Calculated properties

Compound  Space group  System  Method  Remark  Result  experimental value
C  No. 227  -  GGA-PBE  -  Poisson's ratio (Hill average) 0.069; Vickers hardness (empirical estimate) 78.62 GPa; longitudinal speed of sound in a polycrystal 17.96 km/s; transverse speed of sound in a polycrystal 12.22 km/s; elastic Debye temperature 2218 K  Poisson's ratio = 0.069 (isotropic average of measured elastic constants), Vickers hardness = 96 GPa, longitudinal speed of sound = 18 km/s (diamond, 293 K), transverse speed of sound = 12.35 km/s (295 K, Voigt-Reuss-Hill average of measured elastic constants), Debye temperature = 2240 K (diamond, from elastic constants)
W<sub>3</sub>MoSi<sub>8</sub>  No. 12  -  GGA-PBEsol  -  calculated band gap 0.00 eV  -
CSn2N4  Pm  -  PET-OMat-S (machine-learned potential)  -  lowest optical phonon at the zone centre (negative if imaginary) -700.0 cm⁻¹  -
Al<sub>3</sub>PAs<sub>2</sub>  No. 44  +1% strain applied along the [100] axis  GGA-PBE  -  volume 22.7 Å³ per atom  -
HfZrSe2Te2  Pm  -1.6% uniaxial strain along [001]  LDA  -  density of states within about 0.2 eV of the Fermi level 0.227 states/eV per atom; energy relative to the unstrained cell 2.138 meV/atom; uniaxial stress, positive in tension -1.495 GPa  -
Ge<sub>3</sub>Si  No. 160  -2.25% (0001) biaxial strain, out-of-plane dimension fixed  LDA  -  calculated band gap 0.25 eV  -
Au<sub>2</sub>Te<sub>2</sub>Se  -  atomically thin sheet, fixed Bi<sub>2</sub>Te<sub>2</sub>Se cell  GGA-PBEsol  doubtful  density of states within about 0.2 eV of the Fermi level 0.608 states/eV per atom  -
SnZnO<sub>2</sub>  No. 166  -  LDA  -  calculated band gap 0.28 eV  -
TiSi3C4  P3m1  -0.8% biaxial strain in the (0001) plane  GGA-PBE  -  energy relative to the unstrained cell 2.280 meV/atom; mean in-plane stress, positive in tension -3.960 GPa  -
LiFePO<sub>4</sub>  No. 62  -  rev-vdW-DF2  not the ground state  net moment 0.57 μB per atom  saturation moment per atom = 0.6286 μB (orthorhombic olivine, single crystal, in a saturating field, 5 K, pulsed-field magnetization)
MgCd<sub>4</sub>ZnS<sub>6</sub>  No. 156  +2.4% (10-10) biaxial strain  vdW-DF2  -  hole mass (harmonic mean over directions) 0.474 m_e  -
KNaO  No. 216  pressurized to 10 GPa  HSE06@PBE  -  calculated band gap 3.82 eV  -
CaFCl  P63/mmc  -  HSE06@PBE  -  calculated smallest direct gap 7.170 eV  -
Li<sub>3</sub>TaO<sub>4</sub>  No. 31  -  r²SCAN  without LO-TO splitting  top optical phonon 848 cm⁻¹  -
BaHfInSi<sub>2</sub>  No. 65  pressurized to 1 GPa  GGA-PBE  -  lattice constant a 10.86 Å; lattice constant b 11.44 Å; lattice constant c 3.878 Å; density 6.710 g/cm³; mean distance to the nearest neighbour 2.765 Å; shortest distance from Si to its first shell of neighbours 2.346 Å  -
Mn  No. 229  pressurized to 9 GPa  GGA-PBEsol  -  lattice constant a 2.728 Å; density 8.986 g/cm³; mean distance to the nearest neighbour 2.363 Å; shortest distance from Mn to its first shell of neighbours 2.363 Å; longest distance from Mn to its first shell of neighbours 2.363 Å; change in volume -3.136 %  Mn (α, I-43m) at ambient pressure: density = 7.43 g/cm³ (298 K)
scheelite-type BaWO<sub>4</sub>  No. 88  -  r²SCAN  -  density 6.322 g/cm³; mean distance to the nearest neighbour 1.952 Å; lattice constant a 5.653 Å; lattice constant c 12.66 Å; shortest distance from W to another atom 1.794 Å  density = 6.4 g/cm³ (tetragonal), a = 5.64, c = 12.7 Å (tetragonal)
NbW2Ge3Si3  I4mm  -  PET-OMat-S (machine-learned potential)  -  elastic constant C44 141.9 GPa; Poisson's ratio (Hill average) 0.198; longitudinal speed of sound in a polycrystal 6.066 km/s; transverse speed of sound in a polycrystal 3.724 km/s; elastic Debye temperature 497.4 K  -
TiTaRuCo  P4mm  -  LDA  doubtful  volume 13.7 Å³ per atom  -
beta-cristobalite SiO<sub>2</sub>  No. 122  +1% (001) biaxial strain  GGA-PBE  -  calculated band gap 5.66 eV  unstrained SiO2 (hexagonal, P3121): band gap = 8.9 eV (direct)
ScB4N5  R3m  -  r²SCAN  -  density 3.630 g/cm³; mean distance to the nearest neighbour 1.601 Å; lattice constant a 2.689 Å; lattice constant c 34.67 Å; mean distance from the Sc site to its 4 nearest neighbours 1.985 Å  -
TaNbMo<sub>3</sub>  No. 8  -2% strain applied along the [010] axis  GGA-PBEsol  -  volume 16.0 Å³ per atom  -
Ta<sub>2</sub>NbSi<sub>6</sub>  No. 21  -  MACE-MPA-0 (machine-learned potential)  -  volume 14.5 Å³ per atom  -
Pb<sub>2</sub>TiMnO<sub>6</sub>  No. 123  +1% (001) biaxial strain  GGA-PBE  -  density of states within about 0.2 eV of the Fermi level 0.175 states/eV per atom; spin polarisation near the Fermi level 91.42 %; largest spin moment on one atom 2.754 μB; energy relative to the unstrained cell 1.939 meV/atom; mean in-plane stress, positive in tension 2.713 GPa  -
BaMg2Bi2  P-3m1  -  TPSS  -  volume 34.4 Å³ per atom  volume = 33.63 Å³/atom (diffraction)
MnFeTi4O8  F-43m  +2% biaxial strain in the (001) plane, other dimensions held  GGA-PBE  doubtful  density of states within about 0.4 eV of the Fermi level 0.604 states/eV per atom; spin polarisation near the Fermi level -61.34 %; largest spin moment on one atom 4.298 μB  -
tetragonal SrTiO<sub>3</sub>  No. 140  uniaxial ε_[001] = +2%, ε<sub>⊥</sub> = 0  LDA  -  energy relative to the unstrained cell 5.108 meV/atom; uniaxial stress, positive in tension 6.854 GPa  -
V<sub>2</sub>SnGe  No. 47  -  GGA-PBEsol  -  lattice constant a 3.421 Å; lattice constant b 3.994 Å; lattice constant c 4.603 Å; density 7.743 g/cm³; mean distance to the nearest neighbour 2.629 Å; shortest distance from V to its first shell of neighbours 2.629 Å  -
YVCoAu  No. 38  pressurized to 5 GPa  GGA-PBE  -  density of states within about 0.2 eV of the Fermi level 0.702 states/eV per atom; mean Fermi velocity 2.267 10⁵ m/s  -
33R-SiC  No. 160  -0.8% strain applied along the [0001] axis  GGA-PBEsol  -  mean electron mass 0.49 electron masses  unstrained SiC (phase not stated): electron mass = 0.6 m_e (mean value)
MgZnIn<sub>4</sub>O<sub>8</sub>  No. 216  -  MACE-MPA-0+D3(BJ) (machine-learned potential)  -  longitudinal speed of sound in a polycrystal 5.814 km/s; transverse speed of sound in a polycrystal 2.972 km/s; elastic Debye temperature 422.5 K  -
delta-MoN  No. 186  uniaxial ε_[1-100] = -3%, ε<sub>⊥</sub> = 0  r²SCAN  doubtful: the cells may differ in a second way, such as a distortion that only some of them made, so their differences needn't come from the stated change  mean distance to the nearest neighbour 2.140 Å; shortest distance from Mo to its first shell of neighbours 2.123 Å; longest distance from Mo to its first shell of neighbours 2.206 Å  -